* Sc₂O₂Se (I4/mmm, tetragonal): DFT-LDA formation energy from the elements -3.2 eV atom⁻¹
* Cu2CoAuP2 (Pmn21): r²SCAN+rVV10 calculated energy gap 0.0 eV
* Sr₂HfPbO₆ (Fm3̄m, cubic): DFT (PBEsol) calculated direct gap Eg,dir 2.595 eV
* Heusler TmAu2In (Fm-3m): DFT (PBEsol) cell volume per atom 20 Å³/atom [expt.: volume 20.14 Å³/atom (diffraction)]
* ScAlN2 (P3m1): DFT (PBE) bulk modulus B 157 GPa
* double perovskite Ca₂TiSiO₆, biaxially strained by +1.5% in the (001) plane: r2SCAN meta-GGA energy relative to the unstrained structure 5.739 meV per atom, mean in-plane normal stress in the tension-positive convention 5.860 GPa
* MgGa₂SiO₆ (P6̄m2, hexagonal), 4.5 GPa: DFT (PBE) cell volume per atom 10 Å³/atom
* FePtNi6 (Fm-3m): MACE-MPA-0 (machine-learned potential) bulk modulus B 216 GPa
* BiAs₃Se₃Te₃, nanosheet, in the BiSb₃Se₃Te₃ lattice: r2SCAN meta-GGA (remark: doubtful) direction-averaged hole mass mh (harmonic mean) 0.544 mₑ
* ZrHfSiGe (Pmm2, orthorhombic): DFT-LDA calculated density 8.779 g/cm³, average nearest-neighbour interatomic distance 2.693 Å, lattice parameter along the a axis 3.866 Å, cell length b 7.476 Å, unit-cell edge length c 4.849 Å, mean distance d_avg of the 10 nearest atoms from the Hf site 2.891 Å
* Ti2SiN4 (Cc), on the lattice of Ge2SiN4: DFT (PBEsol) average nearest-neighbour interatomic distance 1.799 Å, mean distance d_avg of the 4 nearest atoms from the Ti site 1.926 Å
* LaBi3 (Pm-3m): AM05 electronic DOS in a window of about ±0.2 eV centered on the Fermi energy 0.553 states/eV per atom
* Ir₂Ni₆GeSi₃ (Pm, monoclinic): vdW-DF-C09 (remark: doubtful: the average over energy may be far from the value at the Fermi level itself, and can even change the other way) electronic DOS in a window of about ±0.4 eV centered on the Fermi energy 0.437 states/eV per atom
* Sn₂Si₅Ge₇ (Imm2, orthorhombic), Imm2 atomic arrangement with 43% mixed pairs: PET-OMAD-S (machine-learned potential) formation energy from the elements 0.0 eV atom⁻¹
* Ga₂AlBAs₄ (Pm, monoclinic): DFT (PBE) minimum first-shell distance around B 2.113 Å, maximum distance from B to its first-shell neighbors 2.253 Å
* AlB₃N₄ (Imm2, orthorhombic): PBEsol+D3(BJ) (remark: doubtful: it relaxed to a cell whose proportions differ from the given one's by over 8%) calculated direct gap Eg,dir 3.009 eV
* InGaAl₂Sb₄ (P4̄m2, tetragonal), [110] axis strained by +2%, remaining dimensions unchanged: PET-OMAD-S+D3(BJ) (machine-learned potential) energy relative to the unstrained structure 2.647 meV per atom, uniaxial stress (+ tensile, − compressive) 1.442 GPa
* Al₃PAs₂ (I4̄m2, tetragonal): r²SCAN+D3(BJ) calculated energy gap 1.8 eV
* Cu₂Zn₃O₅ (Imm2, orthorhombic): DFT (PBE) calculated density 5.538 g/cm³, average nearest-neighbour interatomic distance 1.982 Å, lattice parameter along the a axis 3.207 Å, cell length b 15.93 Å, unit-cell edge length c 4.732 Å, mean distance d_avg of the 4 nearest atoms from the Cu site 1.990 Å
* SrCaSn₂O₆ (P4/mmm, tetragonal): PW91 (remark: doubtful) direction-averaged hole mass mh (harmonic mean) 1.061 mₑ
* Ag₃In (P3̄m1, trigonal), biaxially strained by +1.2% in the (0001) plane: DFT-LDA (remark: without LO-TO splitting) highest optical phonon frequency at Γ 192 cm⁻¹
* SrPb (Cmcm), -1% uniaxial strain along [100]: PBE+D3 cell volume per atom 37 Å³/atom [expt.: unstrained SrPb (Cmcm): volume 35.66 Å³/atom (diffraction)]
* Cd₂AlIn₃O₈ (R3̄m, rhombohedral): DFT (PBE) CBM effective mass 0.18 mₑ
* Mg₄SSeTe₂ (P4̄2m, tetragonal), biaxially strained by +0.5% in the (001) plane: DFT (PBEsol) lattice parameter along the a axis 6.161 Å, unit-cell edge length c 6.025 Å, calculated density 3.366 g/cm³, average nearest-neighbour interatomic distance 2.576 Å, minimum first-shell distance around Mg 2.499 Å, maximum distance from Mg to its first-shell neighbors 2.755 Å
* ordered Si₀.₅Ge₀.₅ (Amm2, orthorhombic): DFT (PBE) (remark: without LO-TO splitting) highest optical phonon frequency at Γ 458 cm⁻¹ [expt.: Si0.5Ge0.5 (diamond-type random alloy, Fd-3m): highest zone-centre phonon 490 cm⁻¹ (film, 300 K, Raman scattering)]
* h-BN (P63/mmc), -2.25% biaxial strain in the (0001) plane: r2SCAN meta-GGA CBM effective mass 0.54 mₑ
* TaNbHfN₃ (Amm2, orthorhombic): r2SCAN meta-GGA cell volume per atom 11 Å³/atom
* Al7P2As5 (R3m): DFT-LDA formation energy from the elements -0.5 eV atom⁻¹
* CsInS₂ (I4̄2d, tetragonal): PET-OMAD-S (machine-learned potential) bulk modulus B 25 GPa
* SnGe₂SiO₈ (Cmmm, orthorhombic): DFT-LDA (remark: doubtful: it includes the strain energy of another functional's geometry) formation energy from the elements -2.2 eV atom⁻¹
* Ga₃BAs₄ (P4̄3m, cubic): PBE+D3 (remark: doubtful) CBM effective mass 0.04 mₑ
* Sn₂SiGe₃ (Imm2, orthorhombic), biaxially strained by +0.5% in the (001) plane: rSCAN electronic DOS in a window of about ±0.2 eV centered on the Fermi energy 0.026 states/eV per atom